{"formula": "InBAs₂", "sg": "Cm", "xc": "DFT-LDA", "calculated Eg [eV]": 0.0}
{"formula": "Hf₄MgN₂O", "sg": "P6̄m2", "xc": "r2SCAN meta-GGA", "cell volume per atom [Å^3/atom]": 14}
{"formula": "Sn₂GeS₆", "sg": "R3̄", "xc": "TASK", "calculated Eg [eV]": 2.0}
{"formula": "Ni3Co4Pt3", "sg": "P3m1", "xc": "HSE06 hybrid DFT", "net magnetic moment μ [μB per atom]": 1.2}
{"formula": "Cd₄MgHgBe₂Te₈", "sg": "Imm2", "case": "+2.4% shear strain between [001] and [010]", "xc": "PBE0", "calculated Eg^dir [eV]": 2.331}
{"formula": "In₆PAs₅", "sg": "R3", "xc": "PET-MAD-S 1.6 (machine-learned potential)", "lowest optical phonon frequency at Γ (imaginary shown as negative) [1/cm]": 48.34}
{"formula": "Fr3Cs2AgSbP", "sg": "R3m", "xc": "DFT (PBEsol)", "hole conductivity effective mass (directional harmonic mean) [m_0]": 0.709}
{"formula": "CrNi₃S₄", "sg": "P4̄3m", "xc": "HSEsol", "calculated Eg [eV]": 0.0}
{"formula": "K₂PdHg₂Cl₈", "sg": "C2/m", "case": "+1.5% biaxial strain in the (100) plane", "xc": "sX-LDA", "calculated Eg^dir [eV]": 3.409}
{"formula": "Tl2PuCl6", "sg": "P-3m1", "xc": "DFT (PBEsol)", "cell volume per atom [Å^3/atom]": 29}
{"formula": "Ba₂RuCdO₆", "sg": "Fm3̄m", "xc": "MACE-MPA-0 (machine-learned potential)", "K0 [GPa]": 109}
{"formula": "Mg2Co10As3P", "sg": "C2", "xc": "DFT (PBEsol)", "DOS within ~0.4 eV of EF [states/eV per atom]": 1.094, "spin polarisation near the Fermi level [%]": -28.73, "highest spin moment of any atom [μB]": 0.942}
{"formula": "Nb₅Ag₃", "sg": "Cmm2", "xc": "PET-OMat-S (machine-learned potential)", "remark": "without LO-TO splitting", "ω_max(Γ) [1/cm]": 195}
{"formula": "RhNiCu₂Al₄", "sg": "Amm2", "xc": "optPBE-vdW", "DOS within ~0.4 eV of EF [states/eV per atom]": 0.299}
{"formula": "Hf6MoCu", "sg": "Pmmm", "case": "on the lattice of Ti6MoCu", "xc": "HSE06 hybrid DFT", "calculated Eg [eV]": 0.0}
{"formula": "NpNi₂Si₂", "sg": "I4/mmm", "case": "+2.25% biaxial strain in the (110) plane", "xc": "SevenNet-0 (machine-learned potential)", "cell volume per atom [Å^3/atom]": 15}
{"formula": "Cs₂ZnSi", "sg": "Cmcm", "case": "-3% biaxial strain in the (001) plane, other dimensions held", "xc": "HSEsol+SOC", "conduction-band effective mass [m_0]": 0.43}
{"formula": "Cu₂MoCl₆", "sg": "R3̄", "case": "+1.5% biaxial strain in the (0001) plane", "xc": "DFT-LDA", "net magnetic moment μ [μB per atom]": 0.2}
{"formula": "antifluorite magnesium methanide", "case": "-2% uniaxial strain along [111]", "xc": "HSE06 hybrid DFT", "calculated Eg [eV]": 1.4}
{"formula": "PdF2-type nickel difluoride", "xc": "optB88-vdW+SOC", "highest spin moment of any atom [μB]": 1.700, "maximum absolute site-resolved orbital moment m_orb [μB]": 0.152, "experiment": "NiF2 (rutile, P42/mnm): ordered moment = 2 μB (for Ni)"}
{"formula": "HfFePtSi2", "sg": "I-4m2", "xc": "DFT-LDA", "DOS within ~0.2 eV of EF [states/eV per atom]": 0.435}
{"formula": "VMnAl₂", "sg": "P4/mmm", "xc": "DFT (PBEsol)", "mL (most magnetic element) [μB]": 0.024, "νH": 0.292, "longitudinal sound speed in the polycrystalline material [km/s]": 6.820, "shear sound speed (polycrystalline) [km/s]": 3.696, "Debye temperature from elastic constants [K]": 517.5}
{"formula": "Ni3Sn", "sg": "P63/mmc", "case": "+3% uniaxial strain along [11-20]", "xc": "DFT (PBEsol)", "cell volume per atom [Å^3/atom]": 13, "experiment": "unstrained Ni3Sn (P63/mmc): volume = 12.89 Å³/atom (diffraction)"}
{"formula": "Ti₂Ta₅", "sg": "R3̄m", "xc": "HSE06 hybrid DFT", "calculated Eg [eV]": 0.0}